First-principles data

When AgAlTe2 (I-42d) is calculated with HSE06, the calculated band gap is 2.11 eV. In the lab, it shows a band gap of 2.35 eV.